Au<sub>3</sub>Sn<sub>2</sub>Sb<sub>2</sub> (space group C2/m), (110) face, 12.1 Å film / vdW-DF3-opt1 (remark: doubtful: it includes the strain energy of another functional's geometry) / surface energy 0.72 J/m²
Te<sub>2</sub>AsPS (space group C2/m) / PET-OMAD-S+D3(BJ) (machine-learned potential) / volume 22.2 Å³ per atom
lead hafnate (PbHfO<sub>3</sub>) (space group Ima2) / HSE06 / computed widest gap near the Fermi level 3.087 eV / computed gap between filled and empty levels 3.087 eV [observed: PbHfO3 (perovskite, Pbam): band gap = 3.4 eV (optical measurement)]
AuAg<sub>2</sub>SiSe<sub>4</sub> (space group I-42m), (100) face, 5.8 Å film / PBEsol / density of states within about 0.2 eV of the Fermi level 0.776 states/eV per atom
BaCrSeO<sub>6</sub> (space group C2) / TASK / largest spin moment on one atom 2.262 μB
Zn<sub>2</sub>GeTe<sub>4</sub> (space group I-42m) / PBEsol / hole mass (harmonic mean over directions) 0.214 m_e / shear modulus (Hill average) 18.37 GPa / Young's modulus (Hill average) 46.15 GPa / elastic constant C11 47.20 GPa / elastic constant C12 16.44 GPa
TaMnNi<sub>3</sub>Rh<sub>3</sub> (space group Amm2) / MACE-MPA-0 (machine-learned potential) / energy of formation -0.31 eV per atom
D022 Pd<sub>3</sub>In / r²SCAN / lattice constant a 4.124 Å / lattice constant c 7.521 Å [observed: a = 4.1, c = 7.476 Å]
SiC<sub>2</sub>N<sub>4</sub> (space group Pn-3m), Mo substitutional on Si, 1 in 8 / SevenNet-0 (machine-learned potential) / substitution energy 2.46 eV
MgTi<sub>4</sub>N<sub>5</sub> (space group Immm), (001) face, 7.5 Å film / r2SCAN+rVV10 / work function 3.21 eV
cobalt phosphosulfide (CoPS) (space group P2<sub>1</sub>/c), (100) face, 10.7 Å film / r²SCAN / electron affinity 4.67 eV
ZrIr2Si (space group Cmcm) / PET-MAD-S 1.6 (machine-learned potential) / lowest optical phonon at the zone centre (negative if imaginary) 67.32 cm⁻¹
A15 Mo<sub>3</sub>Ge, Sb substitutional on Mo, 1 in 24 / r2SCAN+SOC / density of states within about 0.4 eV of the Fermi level 0.521 states/eV per atom
Ge13Si3 (space group R3m) / B1WC / computed widest gap near the Fermi level 1.055 eV / computed gap between filled and empty levels 1.055 eV
Sc<sub>2</sub>PdAu (space group P4/mmm), Lu substitutional on Sc, 1 in 16 / r²SCAN / substitution energy -0.03 eV
Ag7Al (space group P4/mmm), neutral Ag vacancy (site 3 of 4), 32-atom cell / PBEsol (remark: doubtful) / density of states within about 0.4 eV of the Fermi level 0.305 states/eV per atom